Q: What does DFT-r2SCAN give for Ti2NbFe2Pd in I4/mmm (remark: doubtful: the cells may be in different spin or electronic states, so their differences needn't come from the stated change)?
A: The energy of mixing ΔE_mix (reference states: Ti3Fe2Pd and Nb3Fe2Pd, both in space group P4/mmm) is 16.57 meV atom⁻¹.

Q: What does vdW-DF-cx give for Rh5Cu in P4/mmm, no. 123 (at 16 GPa)?
A: The average DOS within approximately ±0.2 eV of the Fermi level is 1.213 states/eV per atom.

Q: What does DFT-r2SCAN give for CdInGaSe2Te2 in C2, no. 5 (remark: without LO-TO splitting)?
A: The highest phonon wavenumber at q = 0 (without LO–TO splitting) is 237 cm⁻¹.

Task: estimate the DFT-r2SCAN result for ZrGa2 in Cmcm.
Answer: frequency of the lowest Γ-point optical mode (negative values denote imaginary frequencies) 71.79 cm⁻¹

Q: What does DFT-PBEsol give for Zr4Mo4Al3Ga in Amm2, no. 38 (remark: without LO-TO splitting)?
A: The highest phonon wavenumber at q = 0 (without LO–TO splitting) is 366 cm⁻¹.

Task: estimate the DFT-HSE06 result for Cu3Mn in R-3m, no. 166 (remark: not the ground state).
Answer: total magnetic moment per atom 1.13 μ_B/atom

Q: What does DFT-r2SCAN give for In4NAs3 in R3m, no. 160 (-2.4% biaxial strain in the (0001) plane)?
A: The unit-cell edge length a is 4.029 angstrom, the unit-cell parameter c is 41.37 angstrom, the density ρ is 5.978 g/cm3, the average nearest-neighbor distance is 2.441 angstrom, the shortest As nearest-neighbour distance is 2.558 angstrom and the maximum first-shell bond length around arsenic is 2.643 angstrom.

Q: What does DFT-r2SCAN give for Cr3N2 in R-3m, no. 166 (-0.8% uniaxial strain along [1-100])?
A: The average volume per atom is 8.7 Å3/atom.

Task: estimate the PET-MAD-S 1.6 (machine-learned potential) result for InGa2Al2N5 in Imm2, no. 44.
Answer: G_VRH 102.3 GPa, E_Hill 258.9 GPa, polycrystalline Poisson's ratio ν (Hill average) 0.266, estimated Vickers hardness (empirical correlation) 15.44 GPa, longitudinal acoustic velocity (polycrystalline average) 7.740 km s⁻¹ and isotropic aggregate V_S 4.373 km s⁻¹

Task: estimate the DFT-HSE06 result for Fe2Co in Cmmm, no. 65.
Answer: E_f -0.29 eV per atom

Q: What does DFT-r2SCAN give for rhodium in R-3m, no. 166?
A: The average volume per atom is 13.8 Å3/atom.
In the lab, Rh (Fm-3m) shows a volume of 13.75 Å³/atom (diffraction).

Q: What does DFT-r2SCAN give for YAgS2 in C2, no. 5?
A: The electron effective mass is 0.51 m₀.

Q: What does DFT-r2SCAN give for Cs2KIn2I5 in C2/m, no. 12?
A: The average volume per atom is 49.2 Å3/atom.

Q: What does HSE06+D3 give for sulfur dioxide in P1, no. 1 (at 1 GPa)?
A: The frequency of the lowest Γ-point optical mode (negative values denote imaginary frequencies) is 56.48 cm⁻¹.

Task: estimate the SCAN+rVV10 result for half-Heusler ZrRhSb (+0.5% biaxial strain in the (110) plane).
Answer: average volume per atom 20.5 Å3/atom

Task: estimate the PET-OMAD-S (machine-learned potential) result for NbTaAl6 in C2/m.
Answer: average volume per atom 15.6 Å3/atom